Formula & Space group & Case & Theory & Remark & Result & measured \\
\hline
Ag$_3$Cd & P6$_3$/mmc & -0.75% [0001] uniaxial strain & DFT-PBE & - & calculated E$_g$ 0.0 eV & - \\
TiSnS$_2$Se$_2$ & - & nanosheet & DFT-PBE & doubtful: it includes the strain energy of another functional's geometry & E$_{form}$ -0.6 eV/atom & - \\
HfSiC2 & R3m & +2% biaxial strain in the (0001) plane, other dimensions held & GLLB-SC & - & calculated E$_g$^dir 2.571 eV & - \\
WSeTe & P$\bar{3}$m1 & - & r2SCAN+rVV10 & - & E$_{form}$ -0.3 eV/atom & - \\
Al$_2$Pd$_3$ & Fmmm & - & DFT-PBE & doubtful: it relaxed to a cell whose proportions differ from the given one's by over 8% & E$_{form}$ -0.8 eV/atom & - \\
vanadium(III) bromide (VBr$_3$) & - & nanosheet & DFT-HSE06 & - & ionisation energy 7.2 eV & - \\
Fe3Co2Cu7 & P-4m2 & - & DFT-PBEsol & - & mass per unit volume 8.990 g/cm3; mean nearest-neighbour (NN) spacing 2.473 Å; cell parameter a 3.584 Å; lattice parameter c 10.50 Å; mean Cu-site bond distance (CN = 12) 2.518 Å & - \\
zinc-blende ZnS & - & -2% [111] uniaxial strain & HSE06@PBE & - & calculated E$_g$ 3.3 eV & unstrained ZnS (zinc blende, F-43m): band gap 3.7 eV \\
CaCu$_5$ & P6/mmm & - & DFT-PBEsol & - & V/N 15 Å³/atom & - \\
AlSb & F-43m & -1.6% uniaxial strain along [110] & GW (G0W0 from PBE) & - & calculated E$_g$ 1.6 eV & unstrained AlSb (F-43m): band gap 1.6 eV (300 K) \\
sellaite (magnesium fluoride) & - & - & DFT-PBEsol & - & one-third of the trace of the high-frequency dielectric tensor 1.993; isotropically averaged refractive index n(λ → ∞) 1.412; double refraction (n$_e$ − n$_o$) 0.012 & electronic permittivity 1.9 (rutile), refractive index 1.385 (at 546 nm), size of the birefringence 0.012 (single crystal, at 589.3 nm) \\
rock-salt potassium fluoride & - & - & DFT-PBE & - & Hill-averaged shear modulus G$_H$ 16.75 GPa; E$_{VRH}$ 42.25 GPa; C11 60.47 GPa; C12 14.07 GPa; C44 13.43 GPa & shear modulus 16.7 GPa (NaCl structure, polycrystal, 298 K, Voigt-Reuss-Hill average of single-crystal constants, from single-crystal elastic constants), Young's modulus 41 GPa, C11 64.9 GPa (single crystal, 300 K), C12 14.6 GPa (NaCl structure, single crystal, 298 K, adiabatic, ultrasonic), C44 12.5 GPa (rocksalt) \\